Compound  Symmetry  Case  Functional  Remark  Highest Γ-point phonon frequency [cm-1]  experimental value
RuSi  P213  on the lattice of CoSi  PET-MAD-S 1.6 (machine-learned potential)  without LO-TO splitting  576  -
beta-cuprous chloride  -  under biaxial strain of -3% in the (0001) plane  GFN1-xTB (tight binding)  without LO-TO splitting  265  unstrained CuCl (F-43m): highest zone-centre phonon = 173 cm⁻¹ (single crystal, 80 K, Raman)